Computed values

crystal	symmetry	functional	V/N [Å³ per atom]	measured
ZnWF6	R-3, rhombohedral	PW91	14	-
Co5Pd3	P-6m2, hexagonal	DFT-PBE	13	-
Zn2GaSi	Fm-3m, cubic	MACE-MPA-0 (machine-learned potential)	17	-
Ta	Fm-3m	PET-MAD-S 1.6 (machine-learned potential)	19	Ta (P-421m): volume = 18.44 Å³/atom (295 K, diffraction)